First-principles data

[HSE06 hybrid DFT] ZnMgHg2Cd4Te8 (#1): calculated band gap = 1.2 eV
[r²SCAN+rVV10] MnSr2TeO6 (100) surface (#87), 5.6 Å thick film (remark: not the ground state): surface energy = 0.9 J/m²
[HSE06 hybrid DFT] monoclinic HfO2 (100) surface, 15.1 Å thick film: calculated band gap = 5.3 eV; vs experiment: bulk HfO2 (P21/c): band gap 5.9 eV
[r²SCAN+SOC] Al4Ta2C5 (C2/m), neutral C vacancy (next to 3 Al and 3 Ta), 33-atom cell: density of states within about 0.4 eV of the Fermi level = 0.135 states/eV per atom